Simulation summary

PBEsol gives a neutral S vacancy (next to 3 Cd and 1 Mg) in CdMg3S3Te (P3m1) (32-atom cell) a computed maximum gap around the Fermi energy of 0.776 eV and a computed E_gap (HOMO-LUMO) of 0.776 eV.
LAK predicts that a neutral Mg monovacancy (V_Mg) (site 1 of 2) in trigonal Mg4Ta2Se9 (P-3c1) (30-atom host supercell, chemical potentials taken from the elemental phases) (remark: doubtful: it includes the strain energy of another functional's geometry) has an E_form of 3.93 eV.
r²SCAN predicts that a (001) slab of cubic NaO3Br (P213) (d_slab = 6.7 Å) has a valence band maximum below the vacuum level of 7.04 eV.
PBEsol predicts that rhombohedral ordered Cd0.75Hg0.25S0.25Se0.75 (R3m) has an enthalpy of formation of -0.48 eV atom⁻¹.
PET-MAD-S 1.6+D3(BJ) (machine-learned potential) gives monoclinic ordered Sn0.5Ge0.5Sb2Te4 (Cm) a lowest optical phonon frequency at Γ (imaginary shown as negative) of 33.93 cm-1.
In experiments on SnS2 (P-3m1), the ionisation energy is 6.54 eV. r²SCAN+rVV10 gives a 2D form of 2H-tin disulfide (thickness 1 layer) a valence band maximum below the vacuum level of 7.10 eV.
PBE gives a (010) slab of monoclinic PtPdSe2S2 (P21/c) (d_slab = 8.3 Å) a computed electronic band gap of 0.00 eV.
PBE+D3(BJ) gives the (110) surface of chalcopyrite AgGaS2 (I-42d) (8.0 Å film) (remark: doubtful: it includes the strain energy of another functional's geometry) a surface energy per unit area of 0.62 J m⁻².
In experiments on the (110) surface of TiO2 (P42/mnm), the ionisation energy is 7.67 eV (single crystal, (110) face, UPS work function plus XPS valence-band edge). PBE predicts that the (110) surface of rutile TiO2 (P42/mnm) (9.7 Å film) has a valence band maximum below the vacuum level of 7.33 eV.
WC gives a (100) slab of orthorhombic ordered In0.5Ga0.5S (Pmn21) (d_slab = 7.5 Å) an electron affinity (EA) of 4.52 eV.
vdW-DF gives a (110) slab of tetragonal MnNi4 (I4/mmm) (d_slab = 5.1 Å) (remark: doubtful: it includes the strain energy of another functional's geometry) a surface energy per unit area of 2.54 J m⁻².
LDA gives neutral H at an interstitial site (H_i) in rhombohedral ordered NaCl0.8Br0.2 (R-3m) (30-atom host supercell, chemical potentials taken from the elemental phases) (remark: doubtful: it includes the strain energy of another functional's geometry) an E_form of 2.62 eV.
PBEsol gives substitutional Co on the Ni site (Co_Ni) in tetragonal Fe2PdNi (P4/mmm) (12.5% Co substitution) an a-axis lattice constant of 3.623 Å, a unit-cell parameter c of 3.659 Å, a mean distance between the dopant and its 12 nearest neighbours of 2.566 Å and a relative variation of the volume per atom of -0.028 %.
PBE predicts that cubic ordered Ba0.5Sr0.5Hf0.5Ti0.5O3 (F-43m) has a ρ_calc of 6.729 g cm⁻³, an average nearest-neighbour interatomic distance of 2.176 Å, an a-axis lattice constant of 8.145 Å, an average distance between Ti and its 6 nearest neighbours of 1.988 Å and an average distance between Hf and its 6 nearest neighbours of 2.084 Å.
LDA predicts that neutral interstitial O (O_i) in theta-alumina (supercell size: 30 atoms, chemical potential limit: O-rich) (remark: doubtful: it includes the strain energy of another functional's geometry) has an E_form of 1.58 eV.
PBE+D3 gives Cu3Bi2 (P-3m1) a computed electronic band gap of 0.00 eV.